crystal  space group  system  theory  remark  result  expt.
PdCu  No. 166  -  r²SCAN  -  E$_{form}$ -0.09 eV per atom  PdCu (Pm-3m): formation enthalpy -25.3 kJ/mol
SnSi$_2$Ge$_3$C$_2$  No. 25  -  r²SCAN  -  E$_{form}$ 0.58 eV per atom  -
cadmium diarsenide (CdAs$_2$)  No. 98  -  r²SCAN+rVV10  -  calculated largest eigenvalue gap in the neighborhood of the Fermi level 0.617 eV; calculated energy gap between occupied and unoccupied states 0.617 eV  band gap 1.0 eV (298 K)
HfTiMoCu  No. 99  neutral vacant molybdenum site (Va$_{Mo}$), 32-atom cell, from the pure elements  r²SCAN  -  formation energy E$_f$ 2.09 eV  -
In$_7$AlAs$_3$Sb$_5$  No. 156  tin on the aluminum site (Sn$_{Al}$), 1 in 4  HSE06  -  calculated energy gap between occupied and unoccupied states 0.000 eV  -
Ag$_7$Sn  No. 225  -  LDA  doubtful  electronic DOS in a window of about ±0.4 eV centered on the Fermi energy 0.301 states/eV per atom  -
gadolinium monosilicide (GdSi)  -  (010)-cut slab, about 8 Å thick, with Ti for the outermost Gd  HSE06  -  E$_{vac}$ − E$_F$ 4.49 eV  -
Sn$_4$As$_3$Se  No. 65  -  r²SCAN  -  electronic DOS in a window of about ±0.4 eV centered on the Fermi energy 0.417 states/eV per atom  -
Cs$_4$CdZnPb$_2$  No. 12  -  HSE06  -  calculated largest eigenvalue gap in the neighborhood of the Fermi level 0.568 eV; calculated energy gap between occupied and unoccupied states 0.568 eV  -
HfFeGe  No. 139  -  PBEsol  -  calculated band gap 0.00 eV  -
MnCu2Zn6  C2/m  -  r²SCAN  not the ground state  shortest interatomic contact 2.526 Å  -
Ga3Al4As7  Cm  neutral As vacancy (site 6 of 7), 28-atom cell  PBEsol+D3(BJ)  doubtful  net magnetic moment of the simulation cell (spin only) 0.460 μ_B; largest atomic spin magnetic moment 0.049 μ_B  -
double perovskite Ba$_2$UZnO$_6$  -  strontium on the barium site (Sr$_{Ba}$), 1 in 8  HSE06  -  calculated largest eigenvalue gap in the neighborhood of the Fermi level 3.717 eV; calculated energy gap between occupied and unoccupied states 3.717 eV  -
GeSeTe  No. 25  2D sheet, 3 layers  HSE06+D3(BJ)  -  electronic DOS in a window of about ±0.2 eV centered on the Fermi energy 0.169 states/eV per atom  -
ZrAgAl  P31m  neutral Ag vacancy (next to 6 Al and 3 Zr), 27-atom cell  PBEsol  -  electronic DOS in a window of about ±0.4 eV centered on the Fermi energy 0.612 states/eV per atom  -
TiTaAl$_4$  No. 119  cadmium on the aluminum site (Cd$_{Al}$) (next to 8 Al and 4 Ti), 1 in 16  r²SCAN+SOC  doubtful: it includes the strain energy of another functional's geometry  ΔE$_{sub}$ 0.86 eV  -
FeCo2Pt3  Cm  -  PBEsol  -  a 4.656 Å; b lattice parameter 2.679 Å; unit-cell parameter c 12.74 Å; volumetric mass density 15.87 g/cm3; mean NN distance 2.507 Å; mean interatomic distance between platinum and its 12 nearest neighbouring atoms 2.696 Å  -
La$_2$YPt$_2$  No. 127  neutral oxygen at an interstitial site (O$_{i}$), 30-atom cell  PBEsol  -  electronic DOS in a window of about ±0.4 eV centered on the Fermi energy 0.872 states/eV per atom  -
TaWN(10$\bar{1}$0)  No. 157  13.5 Å film  r²SCAN  -  calculated band gap 0.00 eV  -
Na$_2$MnSiSe$_4$  No. 81  neutral silicon antisite on the manganese site (Si$_{Mn}$) (site 2 of 2), 32-atom cell, from the pure elements  HSE06  doubtful: it includes the strain energy of another functional's geometry  formation energy E$_f$ 3.42 eV  -
BaNiSi  P4/nmm  (100) surface, 4.0 Å film  HSE06  doubtful: it includes the strain energy of another functional's geometry  surface formation energy 0.77 J m⁻²  -
NbMo2SSe5  Cm  sheet, 2 layers  rVV10  doubtful  E$_{vac}$ − E$_F$ 5.61 eV  -
NaTaBr$_6$  No. 12  2D sheet, 2 layers  LDA  -  calculated band gap 1.86 eV  -
V$_5$Au  No. 65  silver on the gold site (Ag$_{Au}$), 1 in 4  WC  -  electronic DOS in a window of about ±0.4 eV centered on the Fermi energy 1.042 states/eV per atom  -
NaCaCoH$_6$  No. 216  neutral vacant calcium site (Va$_{Ca}$), 36-atom cell, from the pure elements  N12  -  formation energy E$_f$ 6.86 eV  -
MoCuAl2  P4/mmm  -  r²SCAN  -  electronic DOS in a window of about ±0.4 eV centered on the Fermi energy 0.363 states/eV per atom; electron spin polarization in an energy window around E$_F$ 26.89 %; largest atomic spin magnetic moment 0.567 μ_B  -
Co2Se2BrCl  P-1  -  r²SCAN+rVV10  -  mean interatomic distance between chlorine and its 3 nearest neighbouring atoms 2.365 Å  -
BaCu$_2$Se$_2$(11$\bar{2}$0)  No. 164  8.3 Å film  PBEsol+D3  -  CBM depth below vacuum 2.75 eV  -
SrAg$_2$SnS$_3$Se  No. 1  neutral native sulfur interstitial (S$_{i}$), 32-atom cell, from the pure elements  r²SCAN  -  formation energy E$_f$ 0.96 eV  -
Mg$_2$La$_3$Ag(101)  No. 123  11.0 Å film  HSEsol  -  E$_{vac}$ − E$_F$ 2.86 eV  -
TiTa3Co7Cu  P3m1  Ir substituting for Co (next to 6 Co), 1 in 21  r²SCAN  doubtful  a 4.735 Å; unit-cell parameter c 8.019 Å; average nearest-neighbor distance at the 6-coordinate dopant site 2.515 Å; lattice volume change on a per-atom basis 1.154 %  -
In$_3$Al$_5$P$_6$As$_2$  No. 6  mercury on the indium site (Hg$_{In}$) (site 2 of 3), 1 in 6  r²SCAN  -  a 6.994 Å; b lattice parameter 3.988 Å; unit-cell parameter c 13.31 Å; average nearest-neighbor distance at the 4-coordinate dopant site 2.550 Å; lattice volume change on a per-atom basis -0.203 %  -